Calculated properties

* tetragonal silver indium selenide: r2SCAN+D4 lattice constant a 6.131 Å, lattice constant c 11.807 Å; vs measured: a = 6.102, c = 11.69 Å (chalcopyrite, 298 K)
* rhombohedral B4C in R-3m, on the r2SCAN structure: hybrid DFT (HSE06) calculated band gap 2.53 eV; vs measured: band gap 2.0 eV (icosahedral)
* spinel zinc cobaltite: r2SCAN+rVV10 cohesive energy 4.84 eV per atom
* KFeO$_2$ (potassium ferrite) in Pbca, no. 61: LAK energy of formation -1.94 eV/atom; vs measured: formation enthalpy -691 kJ/mol, or -1.79 eV/atom (298 K, thermochemical tables)
* inverse spinel magnesium indium sulfide in Imma, no. 74: B3LYP calculated band gap 2.01 eV
* GdC$_2$ (gadolinium dicarbide) in I4/mmm, no. 139: RPBE spin moment of Gd 6.82 μB
* TmFeO$_3$ (thulium orthoferrite) in Pnma, no. 62, on the r2SCAN+U structure: hybrid DFT (HSE06) (remark: on the structure from r²SCAN+U) electronic permittivity 4.93
* rock-salt EuS in Fm-3m: BLYP longitudinal speed of sound 4.03 km/s, transverse speed of sound 2.49 km/s, Debye temperature 271 K; vs measured: Debye temperature 205 K (NaCl type, 298 K, diffraction, X-ray Debye-Waller factors)
* rock-salt potassium bromide, on the r2SCAN+rVV10 structure: an optimally tuned hybrid with spin-orbit coupling calculated band gap 7.84 eV; vs measured: band gap 7.4 eV (rock salt, mostly low-temperature values)
* antifluorite lithium telluride: BEEF-vdW, with its ensemble's spread energy of formation -1.05 eV/atom; vs measured: formation enthalpy -85 kcal/mol (298 K)
* K$_4$Ge(P$_2$S$_6$)$_2$ in C2/c, no. 15: HSE06+D3 calculated band gap 3.14 eV; vs measured: K4Ge(P2S6)2 (monoclinic): band gap 3.0 eV (single crystal)
* Cs$_2$CO$_3$ (cesium carbonate) in P2$_1$/c, no. 14: PBE0 calculated least direct gap 5.52 eV
* rock-salt europium telluride: optB88-vdW net moment 3.50 μB/atom
* CsCl-type cesium iodide: rev-vdW-DF2 volume 46.7 Å³/atom; vs measured: volume 47.62 Å³/atom (diffraction)
* pyrochlore KOs$_2$O$_6$: revTPSS volume 14.6 Å³/atom; vs measured: volume 14.25 Å³/atom (diffraction)
* CdI2-type iron(II) iodide: RPBE (remark: in its own antiferromagnetic order) net moment 0.00 μB/atom
* MoF$_5$ (molybdenum pentafluoride) in C2/m, no. 12: BEEF-vdW energy of formation -2.57 eV/atom; vs measured: formation enthalpy -1385 kJ/mol, or -2.392 eV/atom
* α-magnesium hydride in P4$_2$/mnm, no. 136: r2SCAN+D3 energy of formation -0.28 eV/atom; vs measured: formation enthalpy -76.1 kJ/mol (298 K)
* CsSbS$_2$ in P2$_1$/c, no. 14: LAK energy of formation -0.90 eV/atom
* ottemannite Sn2S3 in Pnma: rev-vdW-DF2 lattice constant a 8.886 Å, lattice constant b 3.801 Å, lattice constant c 14.008 Å; vs measured: a = 8.878, b = 3.751, c = 14.02 Å (diffraction, on the paper's own axes)
* BGO (bismuth germanate): rev-vdW-DF2 isotropic shear modulus 42.6 GPa, isotropic Young's modulus 102 GPa, isotropic Poisson's ratio 0.199, elastic constant C11 118 GPa, elastic constant C12 26.1 GPa, elastic constant C13 26.1 GPa; vs measured: C11 115.8 GPa (single crystal, 298 K), C12 27 GPa (single crystal, 298 K)
* K$_3$B$_6$O$_{10}$Cl (KBOC) in R3m, no. 160: DFT-PBE lattice constant a 10.159 Å, lattice constant c 9.083 Å; vs measured: a = 10.062, c = 8.836 Å (293 K, diffraction)
* V$_2$GeC in P6$_3$/mmc, no. 194: AM05 bulk modulus 199 GPa; vs measured: bulk modulus 165 GPa (MAX phase)
* alpha-lithium nitride: PBE0 energy of formation -0.38 eV/atom; vs measured: formation enthalpy -164.4 kJ/mol, or -0.426 eV/atom (298 K)
* monoclinic cupric oxide in C2/c, no. 15: BLYP net moment 0.00 μB/atom
* LiZnP (lithium zinc phosphide) in F$\bar{4}$3m, no. 216: DFT (r2SCAN) energy of formation -0.66 eV/atom
* ZrCl3 in P63/mcm: optB88-vdW spin moment of Zr 0.00 μB
* ceria (CeO2) in Fm-3m, on the r2SCAN structure: r2SCAN with independent particles and r2SCAN's gap, at long wavelengths refractive index 2.64, birefringence 0.000; vs measured: refractive index 2.1 (infrared)
* CaZn$_2$ in Imma, no. 74: r2SCAN+D3 lattice constant a 4.505 Å, lattice constant b 7.263 Å, lattice constant c 7.363 Å; vs measured: a = 4.591, b = 7.337, c = 7.667 Å (on the paper's own axes)
* B2 ScAg in Pm$\bar{3}$m, no. 221: optB86b-vdW lattice constant a 3.400 Å; vs measured: a = 3.412 Å (CsCl type, 298 K)
* Bi2O2Se in I4/mmm: BLYP lattice constant a 3.990 Å, lattice constant c 12.757 Å; vs measured: a = 3.886, c = 12.207 Å (high-resolution X-ray diffraction)
* rock-salt barium sulfide in Fm$\bar{3}$m, no. 225: DFT-PBE lattice constant a 6.429 Å; vs measured: a = 6.37 Å (face-centered cubic)